When C2H8Cl2N4S2Zn (space group P-1) is calculated with HSE06+D3, the calculated VBM–CBM gap is 5.15 eV. We ran HISS on AuBi2Cu4Ni5 (space group Cm) and found that its calculated VBM–CBM gap is 0.00 eV. When C12H4F4Cl2O2 (space group P-1) is calculated with HSE06+D3(BJ), the calculated VBM–CBM gap is 2.33 eV. When Ge7Se6Te (space group C2/m) (at 1.5 gigapascals) is calculated with GAM, the calculated VBM–CBM gap is 0.33 eV. We ran HSE06+D3 on carbon diselenide (space group P4_2/mnm) (at 1 gigapascals) and found that its calculated VBM–CBM gap is 2.79 eV. We ran HSE on AgCd2GaSe4 (space group Cm) (+2% biaxial strain parallel to (010), zero out-of-plane strain) and found that its calculated VBM–CBM gap is 0.58 eV. In experiments on unstrained AgCd2GaSe4 (phase not stated), the band gap is 1.74 eV (77 K, approximate value). When CrPt9Ti2 (space group P4/mmm) (-3% biaxial strain parallel to (110), zero out-of-plane strain) is calculated with PBEsol+DMFT, the calculated VBM–CBM gap is 0.00 eV. When zinc zirconate (space group R3c) is calculated with mTASK, the calculated VBM–CBM gap is 5.72 eV. We ran r²SCAN on VFe4AlSi2 (space group R3m) (-2.4% uniaxial strain along [0001]) and found that its calculated VBM–CBM gap is 0.00 eV. We ran HSE06+D3 on C6H2F4O2 (space group P2_1/c) and found that its calculated VBM–CBM gap is 4.32 eV. When C2F6O6S2Zn (space group R-3) is calculated with TASK, the calculated VBM–CBM gap is 7.98 eV. We ran HSE on NiRu2Ti (space group P4/mmm) and found that its calculated VBM–CBM gap is 0.00 eV. When phosphorus trifluoride (space group P6_3) (at 3 gigapascals) is calculated with HSE06+D3(BJ), the calculated VBM–CBM gap is 7.43 eV. When tetragonal cesium tin bromide (+3% (001) biaxial strain) is calculated with WC, the calculated VBM–CBM gap is 0.65 eV. We ran PBEsol+D3(BJ) on C28H18N2O2 (space group P2_1/c) (at 6 gigapascals) and found that its calculated VBM–CBM gap is 0.00 eV. Experiment gives C28H18N2O2 (P21/c) an optical gap of 1.7 eV (film, UV-vis absorption edge). We ran HSE on Ca2CoNi3 (space group C2/m) (ε_[010] = +3.6%, uniaxial) and found that its calculated VBM–CBM gap is 0.00 eV. When TiGeO4 (space group I-4) is calculated with optPBE-vdW, the calculated VBM–CBM gap is 4.36 eV. When B2Nb3 (space group P4/mbm) (ε_[110] = +3%, uniaxial) is calculated with LAK, the calculated VBM–CBM gap is 0.00 eV. In experiments on unstrained B2Nb3 (P4/mbm), the band gap is 0 eV (metallic, no gap). We ran r²SCAN on cesium manganese bromide (space group P6_3/mmc) (-2% (0001) biaxial strain) (remark: not the ground state) and found that its calculated VBM–CBM gap is 2.22 eV. When AsGa2InNP (space group Pm) (keeping the InAl2NAsP lattice) is calculated with WC, the calculated VBM–CBM gap is 0.00 eV. We ran BLYP on Mg2Pt2Si3 (space group C2/m) and found that its calculated VBM–CBM gap is 0.00 eV. We ran r²SCAN on AgGaSO (space group P1) (P1 order with 60% unlike pairs) (remark: doubtful: a label or description may not fit the structure that was computed) and found that its calculated VBM–CBM gap is 1.01 eV. We ran rVV10 on Hf2S5TaTe (space group P3m1) and found that its calculated VBM–CBM gap is 0.00 eV. We ran DD-RSH-CAM on AgNCO (space group R3m) and found that its calculated VBM–CBM gap is 5.27 eV.